Calculated properties

- HfTiC (C2/m, No. 12): r2SCAN ρ 8.82 g/cm³, formation energy ΔE_cp relative to the most competing phases 73 meV atom⁻¹, cohesive energy of the solid 6.94 eV/atom, DOS(E_F) 0.56 per eV per atom
- Sc3CuSi2 (Pnma), (101) surface: r2SCAN vacuum work function 2.91 eV
- rock-salt tungsten mononitride, no spin: r2SCAN volume per atom 10.2 Å³ per atom [measured: WN (P-6m2): volume 10.23 Å³/atom (diffraction)]
- InB₃O₆ (C2, No. 5): HSE06 theoretical direct gap E_g^dir 5.59 eV, bandgap calculated with spin–orbit coupling (SOC) 5.28 eV